1. Ba2AgO2I2 (#139): r2SCAN+rVV10 ΔHf -1.90 eV/atom
2. ThPt2Si2 (#129): DFT (r2SCAN) ρ 12.56 g/cc, ΔE vs. competing phases -110 meV atom⁻¹, cohesive energy 6.52 eV/atom, total DOS at the Fermi energy 0.29 per eV per atom
3. perovskite CaNbO3: linear response in PBEsol λ 0.34
4. HgSO4 (P-42c): HSE06+D3 net magnetic moment μ 0.00 μB per atom
5. AsTeI (#11), gap: HSE06, wavelength: 589, thickness: 500: r2SCAN+D4 with independent particles and HSE06's gap, where absorption reaches 1 per μm E(α = 1 μm⁻¹) 1.38 eV
6. MoO3 (#159): hybrid DFT (HSE06) calculated minimum vertical gap between the valence and conduction bands 3.71 eV [measured: MoO3 (orthorhombic alpha-MoO3, Pnma): smallest direct gap 3.2 eV (nanostructure, diffuse reflectance spectroscopy)]
7. Cs2HfSe3 (#63): the Bethe-Salpeter equation (on r2SCAN's bands) lowest singlet exciton binding energy from the Bethe–Salpeter equation 0.564 eV, first bright exciton energy above S1 0.000 meV, total oscillator strength f_tot of the first bright exciton 1.01 per nm³, polarization-maximized oscillator strength of the lowest bright excitonic transition 3.0 per nm³, ΔEST 75.8 meV
8. Nb2VN5 (Cmcm): DFT (r2SCAN) ΔHf -0.88 eV/atom
9. vacancy-ordered double perovskite Rb2TeCl6 (Fm-3m): the Bethe-Salpeter equation (on r2SCAN's bands) lowest singlet exciton binding energy from the Bethe–Salpeter equation 0.836 eV, first bright exciton energy above S1 0.000 meV, total oscillator strength f_tot of the first bright exciton 1.48 per nm³, polarization-maximized oscillator strength of the lowest bright excitonic transition 1.5 per nm³, ΔEST 1056.8 meV
10. TiP2Se2S4 (Fdd2): hybrid DFT (HSE06) calculated band gap Eg 2.13 eV
11. K2HfCl6 (#14): DFT (r2SCAN) ΔHf -2.27 eV/atom [measured: K2HfCl6 (Fm-3m): formation enthalpy -1957 kJ/mol, or -2.254 eV/atom (298 K)]
12. BaPb2BrF5 (#129): DFT (r2SCAN) net magnetic moment μ 0.00 μB per atom
13. TaTc3C (#221): DFT (r2SCAN) ΔHf -0.15 eV/atom
14. Ba2BiInO6 (#225): hybrid DFT (HSE06) calculated minimum vertical gap between the valence and conduction bands 0.69 eV
15. CsNb9S18 (#187): DFT (PBEsol) ρ 3.37 g/cc, total DOS at the Fermi energy 0.48 per eV per atom
16. CaCd2Sb2 (#164): r2SCAN+rVV10 average sound velocity vm 2.19 km s⁻¹, max. P-wave velocity VP over all directions 3.86 km s⁻¹, slowest speed of sound in any crystal direction 1.73 km s⁻¹, polycrystalline acoustic impedance 21.5 MRayl, minimum lattice thermal conductivity at 300 K (Cahill model) 0.44 W/(m·K)
17. SrAl2Ge2 (P-3m1): DFT (r2SCAN) ΔHf -0.49 eV/atom
18. Ra2YPaO6 (Fm-3m): r2SCAN, averaged at 300 K ⟨mh*⟩ 1.17 m₀
19. MoTeO5 (#4): hybrid DFT (HSE06) calculated band gap Eg 3.36 eV
20. Tl2In (#139): DFT (r2SCAN) Allen-Dynes logarithmic average frequency ωln calculated with the r2SCAN functional 3.5 meV, clean-limit London penetration depth (r2SCAN) 42 nm, intrinsic coherence length ξ0 from r²SCAN 162 nm, r2SCAN superconducting gap anisotropy on the Fermi surface 40 %, twice the first moment of the Eliashberg function α²F(ω) in r2SCAN 32 meV²
21. Sc2HfN (#194): DFT (r2SCAN) 300 K resistivity of 8-nm-wide square nanowires calculated with the r²SCAN functional 145.9 μΩ cm
22. ordered Rb0.5Na0.5TaO3 (#12): at 0 K, the Pockels tensor largest component of the clamped Pockels tensor 0.00 pm/V, max. n³r^S/ε (ε parallel to the field) 0.00 pm/V, clamped n³r along the optimal direction 0.0 pm/V
23. Th2SiI2 (#164): rev-vdW-DF2 ΔHf -1.03 eV/atom
24. SrGa2Te4 (#82): r2SCAN+rVV10 net magnetic moment μ 0.00 μB per atom
25. LiFe2NbO6 (R-3): r2SCAN+U maximum local moment m_max 3.90 μB, saturation magnetization 0.00 T, energy change from FM to the most stable non-FM ordering -23.2 meV per magnetic atom
26. Ca2TlPb (#225): linear response in PBEsol λ 0.49
27. MgIn (#123): DFT (r2SCAN) volume per atom 22.6 Å³/atom [measured: volume 23.03 Å³/atom (diffraction)]
28. MnP-type NiSi (#62): DFT (r2SCAN) ΔHf -0.47 eV/atom [measured: formation enthalpy -89.6 kJ/mol, or -0.464 eV/atom (298 K)]
29. NaAcPo2 (#164): hybrid DFT (HSE06) ΔHf -1.36 eV/atom
30. CsRbCoH5 (#40): DFT (r2SCAN) volume per atom 17.3 Å³/atom
31. InTiNbN4 (#46): hybrid DFT (HSE06) calculated band gap Eg 1.99 eV
32. GdCo2B2C (#139): DFT (r2SCAN) modulus of rigidity (G) 85.5 GPa, Young's modulus 222 GPa